Computed values

| Formula | Symmetry | System | Functional | Result | measured |
|---|---|---|---|---|---|
| Ga2PN | P4/mmm | -2.4% biaxial strain parallel to (001) | r2SCAN | lattice constant a 3.276 Å; lattice constant c 4.809 Å; density 5.933 g/cm³; mean distance to the nearest neighbour 2.317 Å; shortest distance from P to its first shell of neighbours 2.317 Å; longest distance from P to its first shell of neighbours 2.405 Å | - |
| Ru5Rh3 | Amm2 | - | r2SCAN | density of states within about 0.2 eV of the Fermi level 0.975 states/eV per atom | - |
| Sc3Ru2Au | P4/mmm | - | r2SCAN | energy of formation -0.77 eV per atom | - |
| SnO2 | Pbca | - | r2SCAN | mean electronic relative permittivity 4.818; long-wavelength refractive index (mean over directions) 2.195 | SnO2 (P42/mnm): electronic permittivity 4.05 (average over crystal directions), refractive index 2.1 |